Simulation summary

| Crystal | Symmetry | System | lab value | Functional | Result |
|---|---|---|---|---|---|
| BeSO4 | I-4 | - | - | r²SCANh | computed smallest direct gap 9.11 eV |
| Bi$_{2}$Sr$_{2}$O$_{5}$ | Pnma | with r2SCAN cell and atomic positions | - | G0W0@r²SCAN | computed E$_{g}$ 3.98 eV |
| Nb$_{3}$CuO$_{8}$ | P2$_{1}$/c | - | volume = 11.67 Å³/atom (diffraction) | BEEF-vdW | cell volume per atom 12.2 Å^3/atom |
| Ca$_{2}$Ge | Pnma | - | a = 7.734, b = 4.834, c = 9.069 Å (diffraction, on the paper's own axes) | SCAN | lattice parameter a 7.624 Å; unit-cell edge length b 4.823 Å; lattice parameter c 8.976 Å |
| Sc$_{2}$ZnS$_{4}$ thiospinel | - | - | - | B3LYP | heat of formation -1.89 eV atom⁻¹ |
| Pb3O4 | P42/mbc | on the r2SCAN structure | band gap = 2.25 eV (red lead) | DD-RSH-CAM with spin-orbit coupling | computed E$_{g}$ 2.68 eV |
| CsSbS$_{2}$ | P2$_{1}$/c | - | a = 7.715, c = 7.059 Å (structure determination, on the paper's own axes) | r²SCAN | lattice parameter a 7.822 Å; unit-cell edge length b 9.895 Å; lattice parameter c 7.114 Å; unit cell parameter beta 101.36 degrees |
| KAsSe$_{2}$ | Cc | - | KAsSe2 (P1): volume = 30.79 Å³/atom (diffraction) | GGA-PBE | cell volume per atom 34.3 Å^3/atom |
| As1 Se2 Tl1 | P2$_{1}$/c | structure from r2SCAN with the rVV10 vdW correction | - | HSE | computed E$_{g}$ 1.48 eV |
| SnGa$_{4}$Se$_{7}$ | Pc | using the r2SCAN-rVV10 relaxed structure | band gap = 2.55 eV (monoclinic, single crystal) | HISS | computed smallest direct gap 3.09 eV |
| rock-salt MgS | Fm-3m | - | bulk modulus = 78.9 GPa | MS2 | bulk elastic modulus 82 GPa |
| Be3Al2Si6O18 | P6/mcc | - | volume = 11.63 Å³/atom (diffraction) | AM05 | cell volume per atom 11.8 Å^3/atom |